NiAs-type molybdenum mononitride, biaxial ε_∥ = +0.75%, (10-10) plane by SevenNet-l3i5 (machine-learned potential) => volume 10.3 Å³/atom; vs measured: unstrained MoN (P63mc): volume 10.01 Å³/atom (diffraction)
half-Heusler CoMnSb (F-43m) by DFT (r2SCAN) (remark: doubtful) => density of states within about 0.2 eV of the Fermi level 0.643 states/eV per atom, mean Fermi velocity 3.425 10⁵ m/s, spin polarisation near the Fermi level 63.81 %, largest spin moment on one atom 3.752 μB
WMoC (Pnc2), +3% strain applied along the [100] axis by DFT (r2SCAN) => longest distance from W to its first shell of neighbours 2.131 Å, mean transverse strain -0.819 %
monoclinic BaBiO3 (C2/m), +1.5% biaxial strain in the (001) plane, other dimensions held by SevenNet-0 (machine-learned potential) => energy relative to the unstrained cell 5.149 meV/atom, mean in-plane stress, positive in tension 3.058 GPa
WN2 (Fd-3m), +4.5% uniaxial strain along [001], other dimensions held by DFT (PBE) => energy relative to the unstrained cell 23.24 meV/atom, uniaxial stress, positive in tension 6.372 GPa
Nb8C3N5 (Amm2), +2.25% strain along [010], no Poisson relaxation by AM05 => density of states within about 0.4 eV of the Fermi level 0.440 states/eV per atom
In2CTe (R3m), +2% biaxial strain in the (0001) plane, other dimensions held by DFT (PBEsol) => energy relative to the unstrained cell 7.631 meV/atom, mean in-plane stress, positive in tension 2.733 GPa
Hf2PtNiSi2 (P21/m), on the lattice of Ti2PtNiSi2 by DFT (PBEsol) => mean distance to the nearest neighbour 2.401 Å, mean distance from the Hf site to its first shell of neighbours 2.829 Å
LaY3O6 (R3), R3 configuration, 50% heteroatomic pairs by HSE06@PBE => calculated band gap 5.92 eV
Ti2SiGe (P2/m), -2.4% strain applied along the [100] axis by DFT (PBE) => lattice constant a 2.806 Å, lattice constant b 3.820 Å, lattice constant c 5.768 Å, density 5.353 g/cm³, mean distance to the nearest neighbour 2.628 Å, shortest distance from Si to its first shell of neighbours 2.607 Å
SrNi5As3 (Cmcm) by DFT (PBE) => volume 15.3 Å³/atom
rock-salt lutetium monotelluride by DFT (PBE) => calculated band gap 0.00 eV
TaNb3P4 (Pm) by DFT (PBE) => lowest optical phonon at the zone centre (negative if imaginary) 71.21 cm⁻¹
cubic aluminium arsenide, biaxial ε_∥ = -3%, (001) plane by PBE+D3 => lowest optical phonon at the zone centre (negative if imaginary) 366.5 cm⁻¹
Ru4Ge3C (R3), +1.5% strain along [0001], no Poisson relaxation by DFT (PBE) => lowest optical phonon at the zone centre (negative if imaginary) 114.7 cm⁻¹
Cs2CdSeSO6 (R-3m), R-3m configuration, 0% heteroatomic pairs by DFT (PBEsol) => volume 17.9 Å³/atom